Simulation summary

Q: What does HSE06 hybrid DFT give for Ba2La2ZnW2O12 (R-3, No. 148)?
A: The theoretical bandgap energy is 4.8 eV.
Experimentally, Ba2La2ZnW2O12 (R-3) has a band gap of 3.75 eV (powder, diffuse reflectance).

Task: estimate the HSE06 hybrid DFT result for Si2H2Cl4 (P21/c, No. 14) (+0.5% uniaxial strain along [001]).
Answer: theoretical bandgap energy 5.8 eV

Q: What does PBEsol+SOC give for CuAl2-type FeSn2?
A: The theoretical bandgap energy is 0.0 eV.

Task: estimate the r2SCAN+SOC result for BaRh3Pb2 (P6/mmm, No. 191).
Answer: theoretical bandgap energy 0.0 eV

Q: What does B3PW91 give for LaMgPS (R-3m)?
A: The theoretical bandgap energy is 2.5 eV.

Task: estimate the HSE06 hybrid DFT result for AuInS2 (Pna21, No. 33).
Answer: theoretical bandgap energy 2.7 eV

Task: estimate the DFT (PBEsol) result for Pd2AgS4 (P2/m, No. 10).
Answer: theoretical bandgap energy 0.0 eV

Q: What does HSE12s give for Pd5SnAs2 (Immm, No. 71) (on the lattice of Ni5SnAs2)?
A: The theoretical bandgap energy is 0.0 eV.

Task: estimate the HSE06 hybrid DFT result for 4H-ZnSe (P63mc, No. 186) (started as P63mc (form 2)).
Answer: theoretical bandgap energy 2.4 eV
As measured, ZnSe (cubic (Td)) has a band gap of 2.82 eV (single crystal, direct).

Q: What does r2SCAN+SOC give for BaRh3Cd2 (P6/mmm, No. 191)?
A: The theoretical bandgap energy is 0.0 eV.

Q: What does HSE06 hybrid DFT give for HfZrTiNi4As3P (Pm)?
A: The theoretical bandgap energy is 0.0 eV.

Q: What does r2SCAN meta-GGA give for Zr4N2O5 (I4cm, No. 108) (-2% biaxial strain in the (110) plane)?
A: The theoretical bandgap energy is 2.7 eV.

Task: estimate the HSE06 hybrid DFT result for CaY2O4 (Fd-3m, No. 227) (on the lattice of CaLa2O4).
Answer: theoretical bandgap energy 5.0 eV

Q: What does r2SCAN meta-GGA give for Ag2SnGeSi2P6 (P1) (P1 order with 50% unlike pairs)?
A: The theoretical bandgap energy is 0.0 eV.

Task: estimate the DFT-LDA result for BaSr2Cd3O6 (C2).
Answer: theoretical bandgap energy 1.4 eV

Q: What does HSEsol give for Rh3Co4Ru (Cm, No. 8)?
A: The theoretical bandgap energy is 0.0 eV.

Q: What does TASK give for C3H5NTe2 (P-1, No. 2)?
A: The theoretical bandgap energy is 2.5 eV.

Task: estimate the HSE06+D3 result for HfZrTiSe6 (P312, No. 149) (+0.5% biaxial strain in the (0001) plane).
Answer: theoretical bandgap energy 0.8 eV

Task: estimate the HSE06+D3(BJ) result for C26H10F4S4 (P21/c, No. 14) (at 1 GPa).
Answer: theoretical bandgap energy 2.6 eV

Q: What does HSE06 hybrid DFT give for Cu2SiTe4 (I-42m, No. 121)?
A: The theoretical bandgap energy is 0.0 eV.

Task: estimate the PBEsol+DMFT result for Ni4In3Sn2Sb (P3m1, No. 156) (-3.6% biaxial strain in the (0001) plane, other dimensions held).
Answer: theoretical bandgap energy 0.0 eV

Task: estimate the HSE03 result for Sc3Li4 (I4/mmm, No. 139).
Answer: theoretical bandgap energy 0.0 eV

Q: What does HSE06+D3(BJ) give for MoW2S8 (P-3m1, No. 164)?
A: The theoretical bandgap energy is 0.0 eV.

Task: estimate the rMGGAC result for Ga2B2N3P (P3m1).
Answer: theoretical bandgap energy 0.0 eV

Q: What does r2SCAN meta-GGA give for Cs2PbTe2 (Ibam, No. 72) (+1.2% biaxial strain in the (001) plane)?
A: The theoretical bandgap energy is 1.9 eV.

Task: estimate the r2SCAN meta-GGA result for cubic perovskite TlNiF3 (+2% biaxial strain in the (110) plane).
Answer: theoretical bandgap energy 2.7 eV

Q: What does HSE06 hybrid DFT give for Pd4Cu3Sn2 (C2/m, No. 12) (+2% biaxial strain in the (100) plane, other dimensions held)?
A: The theoretical bandgap energy is 0.0 eV.

Task: estimate the HSE06 hybrid DFT result for Ba2CuAgSb2 (P-6m2).
Answer: theoretical bandgap energy 0.5 eV

Q: What does SCAN0 give for Hf3ZrS8 (R-3m, No. 166) (+3.6% uniaxial strain along [1-100]) (remark: doubtful: the step to a band edge, which was taken from another method's bands, may not hold here)?
A: The theoretical bandgap energy is 2.7 eV.

Task: estimate the HSE06 hybrid DFT result for Nb4TaC5 (I4/m, No. 87) (on the lattice of Hf4TaC5).
Answer: theoretical bandgap energy 0.0 eV

Q: What does DFT-LDA give for Sr4CaO5 (I4/m)?
A: The theoretical bandgap energy is 3.3 eV.

Task: estimate the HSE06 hybrid DFT result for Ni5AgCu4Sb2 (Cm, No. 8).
Answer: theoretical bandgap energy 0.0 eV